Relaxed structures from a DFT study of La on Ge's site in GeSi (F-43m)

They can include metastable forms and reference structures, such as a clean host or a free molecule. Learned potentials proposed many of the starting structures, and made any amorphous part.

A periodic cell (Ge26LaSi27, charge -1), relaxed in r2SCAN with forces of up to 0.18 eV/Å left:
54
Lattice="-8.3202 0 8.3202 0 8.3202 8.3202 -8.3202 8.3202 0" pbc="T T T"
Ge -2.635 0.122 2.628
Ge -5.527 2.83 2.735
Ge -8.305 5.438 2.875
Si -4.143 4.236 4.12
Si -6.939 6.989 4.12
Si -9.654 9.79 4.12
Ge -5.339 0.031 5.331
Ge -2.753 2.83 5.5
Ge -5.548 5.586 5.522
Ge -8.333 8.35 5.522
Ge -8.304 2.707 5.609
Ge -11.091 5.536 5.56
Si -6.918 4.185 6.909
Si -9.71 6.958 6.918
Si -4.142 6.988 6.91
Si -6.924 9.736 6.908
Si -12.47 9.76 6.873
Si -9.661 12.525 6.885
Ge -5.6 2.723 8.297
Ge -11.055 2.814 8.257
Ge -2.866 5.449 8.259
Ge -8.313 5.568 8.299
Ge -5.537 8.349 8.314
Ge -11.103 8.363 8.281
Ge -8.32 11.112 8.299
La -8.668 15.653 8.692
Si -15.449 9.682 9.519
Si -4.139 9.786 9.644
Si -9.723 4.216 9.699
Si -12.515 7.009 9.681
Si -6.929 6.958 9.696
Si -9.707 9.724 9.693
Si -12.545 12.409 9.702
Si -6.922 12.531 9.653
Si -10.619 14.363 10.58
Ge -8.281 2.82 11.032
Ge -13.944 8.429 11.011
Ge -5.562 5.541 11.077
Ge -11.09 5.644 11.063
Ge -8.295 8.36 11.088
Ge -11.116 11.057 11.106
Si -12.305 15.213 12.297
Si -15.279 12.51 12.45
Si -9.706 7.008 12.489
Si -12.509 9.684 12.486
Si -6.888 9.754 12.461
Si -9.713 12.383 12.563
Ge -8.264 5.62 13.832
Ge -13.87 11.134 13.84
Ge -11.033 8.429 13.92
Si -15.067 15.395 15.025
Si -12.485 12.507 15.26
Si -9.542 9.66 15.443
Ge -13.871 13.945 16.563
